First-principles data

formula  symmetry  case  functional  remark  result  experiment
CrHf4NbN6  P-3m1  -1.2% uniaxial strain along [0001]  DFT (PBEsol)  -  mean strain normal to the load axis 0.356 %  -
PbLaScO4  I4mm  +3% uniaxial strain along [001]  DFT (PBE)  -  electron effective mass 0.42 m_0  -
rhombohedral Sb2Sc2Se3Te3  R3m, rhombohedral  -  PBE+D3(BJ)  -  calculated density 5.878 g/cc; mean distance to the closest neighbouring atom 2.827 Å; a 4.017 Å; cell length c 57.81 Å; average distance from the Sc site to its 6 nearest neighbors 2.782 Å  -
rhombohedral AlBi2FeO6  R3, rhombohedral  -  DFT (PBE)  doubtful  hole effective mass (harmonic mean over directions) 4.934 m_0  -
tetragonal As2MgNa2Zn  P-4m2, tetragonal  (001) biaxial strain, ε = +2%  r2SCAN meta-GGA  -  mean atomic volume 22.0 Å^3/atom  -
rhombohedral B6Ba2CdO12  R-3, rhombohedral  +3% shear deformation between [1-100] and [0001]  DFT (PBE)  -  mean distance to the closest neighbouring atom 1.542 Å; minimum distance from Ba to its nearest neighbors 2.787 Å; longest Ba–neighbour distance in the first coordination sphere 3.018 Å  -
NaCl-type cesium chloride  -  -  DFT (PBE)  -  calculated E_g (direct) 4.862 eV  CsCl (Pm-3m): band gap 8.3 eV
Mn2Fe2Co10NiPd  I4/mmm  -2% biaxial strain in the (001) plane  DFT (PBEsol)  -  mean atomic volume 10.6 Å^3/atom  -
In5P4Sb  I-4  -  MACE-MPA-0 (machine-learned potential)  without LO-TO splitting  highest-frequency Γ mode without LO–TO splitting 315 cm-1  -
tetragonal ScNbO4 (scandium niobate)  P-4m2, tetragonal  P = 6 GPa  DFT (PBE)  -  mean atomic volume 10.5 Å^3/atom  -
wurtzite MgO  P63mc  -  PBE+D3(BJ)  -  energy relative to the rock-salt phase 153.6 meV atom⁻¹  -
orthorhombic MoS8V2W  Pmm2, orthorhombic  (010) biaxial strain, ε = +1.6%  PBE+D3(BJ)  -  electronic DOS in a window of about ±0.4 eV centered on the Fermi energy 0.456 states/eV per atom  -